DFT results

| formula | symmetry | lab value | theory | volume [Å³/atom] |
|---|---|---|---|---|
| germanium | Cmcm, #63 | Ge (Fd-3m): volume = 22.63 Å³/atom (diffraction) | PET-OMat-S (machine-learned potential) | 25.9 |